DFT results

1. AuCu4Sb [F-43m]: PET-OMat-S (machine-learned potential) ΔE_f 0.05 eV atom⁻¹
2. N2SeTeZr4 [P-6m2, No. 187]: r²SCAN ΔE_f -1.49 eV atom⁻¹
3. AlCu2W [P4mm, No. 99]: GGA-PBEsol ρ(300 K) 14.8 micro-ohm cm
4. AgO4VZn [I-4, No. 82], under biaxial strain of -0.8% in the (100) plane: r²SCAN lowest zone-centre optic mode frequency (negative when imaginary) 64.81 cm-1
5. AuKO8Se2 [P-1, No. 2]: GGA-PBEsol Voigt–Reuss–Hill shear modulus 5.64 GPa, aggregate Young's modulus Y (VRH) 14.48 GPa, Poisson's ratio ν_H in the Hill approximation 0.283, polycrystalline longitudinal sound velocity 2.188 km s⁻¹, transverse elastic wave velocity in the polycrystal 1.203 km s⁻¹
6. GaP (gallium(III) phosphide) [Pa-3, No. 205]: HSE (remark: doubtful: it includes the strain energy of another functional's geometry) ΔE_f -0.33 eV atom⁻¹; vs lab value: GaP (cubic, F-43m): formation enthalpy = -102 kJ/mol
7. Pt3Al [I4/mcm]: GGA-PBEsol ΔE_f -0.72 eV atom⁻¹; vs lab value: Pt3Al (P4/mbm): formation enthalpy = -280 kJ/mol (quoted from the de Boer 1988 and Pretorius 1991 compilations)
8. GaNi2Zr2 [Cmmm, No. 65], lattice fixed to that of Ti2Ni2Ga: HSE calculated bandgap energy 0.00 eV
9. F6MnRh [R-3, No. 148]: PET-OMat-S (machine-learned potential) (remark: not the ground state) c44 31.12 GPa, Poisson's ratio ν_H in the Hill approximation 0.119, polycrystalline longitudinal sound velocity 3.447 km s⁻¹, transverse elastic wave velocity in the polycrystal 2.267 km s⁻¹, Debye characteristic temperature from elastic data 308.8 K
10. C4V4W [I4/m, No. 87]: GFN1-xTB (tight binding) c44 105.6 GPa, Poisson's ratio ν_H in the Hill approximation 0.256, polycrystalline longitudinal sound velocity 6.558 km s⁻¹, transverse elastic wave velocity in the polycrystal 3.755 km s⁻¹, Debye characteristic temperature from elastic data 591.0 K
11. Ag2H6N2IBr [Pm]: HSE03 calculated E_g (direct) 3.123 eV
12. ZnSnSb2 (zinc tin antimonide) [Cm, No. 8]: r²SCAN calculated density 5.635 g/cm³, mean NN distance 2.700 angstrom, average distance between Sb and its 4 nearest neighbours 2.755 angstrom; vs lab value: ZnSnSb2 (sphalerite, F-43m): density = 5.67 g/cm³